Benchmark for ZnC5PO3NH6Cl2 (P21/c)

### Volume
| source | value | notes |
|---|---|---|
| r²SCAN+D4 | 12.8 Å³/atom | calculated |
| experiment | 12.99 Å³/atom | 110 K, diffraction |